First-principles data

DFT (r2SCAN) run on iron monoboride (Cmcm, #63) finished: magnetization M = 0.93 μ_B/atom [lab value: FeB (beta-FeB type, Pnma): saturation moment per atom 0.55 μB (4 K, magnetometry)]
PBE+D3(BJ) run on Sb2Se2Te, sheet, two layers, turned 180°, Se over Se finished: interlayer binding energy of the bilayer = 0.403 J/m^2
DFT (PBEsol) run on AlGa3N2P2 (Cm, #8) finished: enthalpy of formation = -0.40 eV/atom
r2SCAN+D3(BJ) run on SSb2SeTe, ultrathin sheet (remark: doubtful) finished: conduction band minimum below the vacuum level = 4.82 eV
DFT (LDA) run on PTe2Ti2, ultrathin sheet, bilayer, parallel stacking, Te over P finished: density of states within about 0.2 eV of the Fermi energy = 0.471 states/eV per atom
DFT (LDA) run on SnGeSi6 (P3m1), 2 + 2 superlattice finished: theoretical band gap = 0.00 eV
vdW-DF2 run on titanium(IV) sulfide, ultrathin sheet, bilayer, 180° twist, S on top of S finished: theoretical band gap = 0.22 eV
DFT (PBEsol) run on Mn2CoNiSi2 (P-3m1), 2 + 2 superlattice finished: volume = 11.0 A^3/atom
PET-OMat-S+D3(BJ) (machine-learned potential) run on Bi2S3, sheet, two layers, turned 180°, S over S finished: interlayer binding energy of the bilayer = 0.173 J/m^2
hybrid DFT (HSE06) run on GaSe, sheet, two layers, parallel, Se over Ga finished: theoretical band gap = 2.52 eV
DFT (LDA) run on ordered W0.5Mo0.5S2 (P-6m2, #187) finished: volume = 17.1 A^3/atom
DFT (LDA) run on BiSbTe3, ultrathin sheet, bilayer, 0° twist, Te atop Te finished: ionisation energy = 5.14 eV
rev-vdW-DF2 run on MoS2Se2W (P3m1, #156) finished: ρ = 7.256 g/cm^3, average nearest-neighbor distance = 2.459 angstrom, cell length a = 3.234 angstrom, c = 12.68 angstrom, average nearest-neighbor distance around S (CN = 3) = 2.419 angstrom
GW (G₀W₀@PBE) run on cubic perovskite CsF3Hg (Pm-3m, #221) finished: theoretical band gap = 2.31 eV
DFT (PBEsol) run on FeW (P4/nmm, #129), periodic 2/2 multilayer (remark: not the ground state) finished: volume = 13.3 A^3/atom
DFT (PBEsol) run on Ge4LaPd4Sr (P4/mmm, #123), periodic 1/1 multilayer (remark: doubtful: it includes the strain energy of another functional's geometry) finished: enthalpy of formation = -0.80 eV/atom